| Crystal | Symmetry | Case | Functional | Remark | Maximum site-projected spin moment [Bohr magnetons] | lab value |
|---|---|---|---|---|---|---|
| MgNi2O5 | C222_1, orthorhombic | - | HLE16 | - | 0.916 | - |
| cotunnite-type MnF2 | Pnma | - | HSEsol | not the ground state | 4.469 | MnF2 (P42/mnm): ordered moment = 5.12 μB (for Mn, neutron powder diffraction) |
| alpha-gallium sesquioxide | R-3c, rhombohedral | substitutional Re impurity at the Ga site, substitution level 1/16 | DFT (LDA) | doubtful: differences from other cells or methods may come from unequal k-meshes, smearings or other settings | 1.714 | - |
| La2FeSnO6 | R-3 | neutral Fe-on-La antisite, 40-atom cell | r2SCAN+rVV10 | not the ground state; doubtful: the run may have ended in a false, metastable or unconverged electronic or spin state | 3.672 | - |